First-principles data

Compound & Space group & Case & Functional & Mean density of states in a window of roughly ±0.2 eV centred on E_F [states/eV per atom] & Spin polarisation in the vicinity of the Fermi level [%] & Maximum local spin moment [μ_B] & Strain energy E_s [meV atom⁻¹] & σ (uniaxial, tension positive) [GPa] & observed \\
\hline
Mn2AlB2 MAB phase & Cmmm & -2% uniaxial strain along [001] & GGA-PBEsol & 0.562 & 4.14 & 0.265 & 5.350 & -9.472 & unstrained Mn2AlB2 (Cmmm): ordered moment 0.71 μB (for Mn, 1.6 K, neutron powder diffraction) \\